{"formula": "Zn3Cd2In2S8", "sg": "F222", "case": "-2.4% biaxial strain in the (001) plane", "xc": "r²SCAN+SOC", "calculated bandgap energy [eV]": 1.73}
{"formula": "PtNiCuAl3", "sg": "P4mm", "xc": "r²SCAN-L", "calculated bandgap energy [eV]": 0.00}
{"formula": "Mg3AlGaSe6", "sg": "R3m", "xc": "HSE06+D3(BJ)", "calculated bandgap energy [eV]": 0.64}
{"formula": "monoclinic Zn4SSe3", "sg": "Cm, No. 8", "case": "(001) plane strained biaxially by -1.5%", "xc": "DFT-HSE06", "calculated bandgap energy [eV]": 2.58}
{"formula": "MgCd4Se5", "sg": "R3m", "xc": "DFT (LDA)", "calculated bandgap energy [eV]": 0.61}
{"formula": "rhombohedral NaLi2As", "sg": "R3m, No. 160", "case": "same cell size and shape as NaLi2P", "xc": "M11", "calculated bandgap energy [eV]": 4.63}
{"formula": "VNb2", "sg": "P-3m1", "xc": "DFT-HSE06", "calculated bandgap energy [eV]": 0.00}
{"formula": "wolframite-type MgMoO4", "case": "under 2 GPa pressure", "experiment": "MgMoO4 (C2/m) at ambient pressure: band gap 4.97 eV (single crystal, optical absorption edge)", "xc": "DFT-HSE06", "calculated bandgap energy [eV]": 4.10}
{"formula": "tetragonal RaAgSF", "sg": "P4/nmm, No. 129", "xc": "DFT-PBEsol", "calculated bandgap energy [eV]": 1.21}
{"formula": "monoclinic VF5", "sg": "Cc, No. 9", "case": "under 1.5 GPa pressure", "xc": "DD-r²SCANH", "calculated bandgap energy [eV]": 8.06}
{"formula": "rhombohedral TiAs2S6", "sg": "R3, No. 146", "xc": "evGW0@PBEsol", "calculated bandgap energy [eV]": 2.84}
{"formula": "orthorhombic TaNbGe", "sg": "Fmmm, No. 69", "xc": "HISS+SOC", "calculated bandgap energy [eV]": 0.00}
{"formula": "rhombohedral Al4C3", "case": "(11-20) in-plane biaxial strain of +1.5%, no out-of-plane cell relaxation", "experiment": "unstrained Al4C3 (R-3m): band gap 2.3 eV (single crystal, optical absorption)", "xc": "PBEsol+D3", "calculated bandgap energy [eV]": 1.12}
{"formula": "tetragonal NbRhCoZn", "sg": "I-4m2, No. 119", "case": "under 20 GPa pressure", "xc": "r²SCAN+rVV10", "calculated bandgap energy [eV]": 0.00}
{"formula": "monoclinic In2PSb", "sg": "Cm, No. 8", "xc": "evGW0@r²SCAN", "calculated bandgap energy [eV]": 0.47}
{"formula": "orthorhombic BaCa2S3", "sg": "Immm, No. 71", "xc": "HLE16", "calculated bandgap energy [eV]": 3.10}
{"formula": "rhombohedral Sc2Bi3Sb3S12", "sg": "R3, No. 146", "xc": "DD-PBE0", "calculated bandgap energy [eV]": 2.36}
{"formula": "MoNiAl2", "sg": "P4/mmm", "xc": "HISS", "calculated bandgap energy [eV]": 0.00}
{"formula": "hexagonal RbC", "sg": "P-62m, No. 189", "xc": "GW (G0W0 from PBEsol)", "calculated bandgap energy [eV]": 5.48}
{"formula": "rhombohedral ScZn3GaSe6", "sg": "R3m, No. 160", "xc": "DFT-r2SCAN", "calculated bandgap energy [eV]": 0.00}
{"formula": "β-AuSe", "sg": "C2/m, No. 12", "experiment": "band gap 0.6 eV (α, bulk)", "xc": "rVV10", "calculated bandgap energy [eV]": 0.00}
{"formula": "Zr2PtNiGe2", "sg": "R3m", "xc": "evGW0@r²SCAN", "calculated bandgap energy [eV]": 1.30}
{"formula": "orthorhombic HfTiN", "sg": "Cmmm, No. 65", "xc": "r²SCAN+SOC", "calculated bandgap energy [eV]": 0.00}
{"formula": "BaY2ZnSe5", "sg": "I4/mcm", "case": "on the lattice of BaLa2ZnSe5", "xc": "DFT-HSE06", "calculated bandgap energy [eV]": 1.56}